First-principles data

* In5CuY (P4/mmm, tetragonal): r2SCAN meta-GGA formation energy -0.30 eV per atom
* B2 MnNi (Pm-3m, cubic), +4.5% uniaxial strain along [111]: HSE06 hybrid DFT density of states within about 0.2 eV of the Fermi level 0.132 states/eV per atom, spin polarisation near the Fermi level 99.78 %, largest spin moment on one atom 4.095 μB, energy relative to the unstrained cell 18.57 meV/atom, uniaxial stress, positive in tension 10.50 GPa
* LaAuAs (P63/mmc), on the lattice of LaPdAs: HSE06 hybrid DFT (remark: doubtful) lowest optical phonon at the zone centre (negative if imaginary) 41.16 cm⁻¹
* ordered Cd0.8Zn0.2Te (Imm2, orthorhombic): r2SCAN meta-GGA lattice constant a 4.564 Å, lattice constant b 22.89 Å, lattice constant c 6.473 Å, density 5.663 g/cm³, mean distance to the nearest neighbour 2.763 Å
* magnesium orthosilicate (Mg2SiO4) (P-3m1, trigonal), +0.5% biaxial strain in the (0001) plane: rigid-ion Morse (force field) energy relative to the unstrained cell 0.341 meV/atom, mean in-plane stress, positive in tension 1.003 GPa
* In2CoNiSb2 (R3m), -0.5% biaxial strain in the (10-10) plane: DFT (PBEsol) volume 19.2 Å³ per atom
* ordered BeHg2Te0.5Se2.5 (Cm, monoclinic), -4.5% biaxial strain in the (001) plane, other dimensions held: HSE06 hybrid DFT (remark: without LO-TO splitting) highest zone-center phonon 566 cm⁻¹
* ordered Ga0.25Al0.75As0.75Sb0.25 (P3m1, trigonal), -2.4% biaxial strain in the (0001) plane: r2SCAN meta-GGA volume 23.5 Å³ per atom
* La2YMgO (P4/mmm, tetragonal): HSE06 hybrid DFT (remark: doubtful: it includes the strain energy of another functional's geometry) formation energy -1.24 eV per atom
* Co2HfSi2 (I4/mmm), +0.75% biaxial strain in the (100) plane: optB88-vdW density of states within about 0.2 eV of the Fermi level 0.530 states/eV per atom, energy relative to the unstrained cell 1.451 meV/atom, mean in-plane stress, positive in tension 2.401 GPa
* Be3Cd5Se4Te4 (R3m, rhombohedral): r2SCAN meta-GGA volume 27.3 Å³ per atom
* AuKCs3Cl3 (P4/mmm, tetragonal): MACE-MPA-0 (machine-learned potential) formation energy -1.61 eV per atom
* AlIn2Y3 (P4/mmm, tetragonal): r2SCAN meta-GGA density 5.706 g/cm³, mean distance to the nearest neighbour 3.211 Å, lattice constant a 3.458 Å, lattice constant c 12.74 Å, mean distance from the Y site to its 12 nearest neighbours 3.312 Å
* CdCs2Br (Cmcm, orthorhombic): AM05 density of states within about 0.4 eV of the Fermi level 0.410 states/eV per atom
* PtAgIrNb (Pmmm, orthorhombic): DFT (PBEsol) computed band gap 0.00 eV
* Ag3Au4 (I4/mmm, tetragonal): DFT (PBEsol) bulk modulus 150 GPa
* NaCa2SbO (P4/mmm): HSE06 hybrid DFT lattice constant a 4.782 Å, lattice constant c 4.661 Å, density 3.754 g/cm³, mean distance to the nearest neighbour 2.556 Å
* Ga5NSb4 (Cm, monoclinic): DFT (PBEsol) density of states within about 0.2 eV of the Fermi level 0.094 states/eV per atom
* chalcostibite copper antimony disulfide (Pnma, orthorhombic), +1.2% biaxial strain in the (100) plane: r2SCAN meta-GGA lowest optical phonon at the zone centre (negative if imaginary) 33.32 cm⁻¹, mean lattice thermal conductivity at 300 K 2.932 W/(m K), mean lattice thermal conductivity at 300 K with a single isotope of each element 2.940 W/(m K); vs expt.: unstrained CuSbS2 (Pnma): thermal conductivity 1.5 W/(m K) (300 K)
* C5As4 (R3c): r2SCAN+D3(BJ) volume 22.7 Å³ per atom
* ordered In0.4Al0.6As0.6Sb0.4 (R3m, rhombohedral): HSE06 hybrid DFT computed band gap 0.28 eV
* GaPdMo (P-6m2, hexagonal): DFT (PBEsol) phonon-limited resistivity at 300 K 45.3 μΩ cm
* W3Te4 (P63/m), +3% uniaxial strain along [1-100]: HSE06 hybrid DFT (remark: without LO-TO splitting) highest zone-center phonon 215 cm⁻¹
* SnCaSc2O6 (R3, rhombohedral): r2SCAN meta-GGA lowest optical phonon at the zone centre (negative if imaginary) 172.8 cm⁻¹, mean electronic relative permittivity 4.038, long-wavelength refractive index (mean over directions) 2.010, birefringence (extraordinary less ordinary index) -0.064
* NiTe (R-3m), -2% uniaxial strain along [1-100]: r2SCAN+D3(BJ) mean transverse strain 0.604 %
* BaScTe3 (C2/m): DFT (PBEsol) mean distance from Ba to its 7 nearest neighbours 3.512 Å
* ordered Ba0.5Ca0.5 (Fd-3m, cubic): HISS+SOC (remark: doubtful) density of states within about 0.2 eV of the Fermi level 1.064 states/eV per atom, mean Fermi velocity 2.458 10⁵ m/s
* GaAlSrB2O7 (R3, rhombohedral), +3% biaxial strain in the (0001) plane: DFT (PBEsol) energy relative to the unstrained cell 14.03 meV/atom, mean in-plane stress, positive in tension 5.258 GPa
* zinc-blende beryllium selenide (F-43m, cubic), -1.2% biaxial strain in the (111) plane: DFT (PBEsol) (remark: without LO-TO splitting) highest zone-center phonon 530 cm⁻¹; vs expt.: BeSe (F-43m): highest zone-centre phonon 501 cm⁻¹ (film, Raman scattering)
* cobalt phosphoselenide (CoPSe) (Pmn21, orthorhombic): r2SCAN meta-GGA formation energy -0.46 eV per atom
* Ba2TaSnO6 (P4/mmm), -1.5% uniaxial strain along [110]: HISS volume 13.9 Å³ per atom
* Au2Ga2S3Se (C2): HISS (remark: without LO-TO splitting) highest zone-center phonon 369 cm⁻¹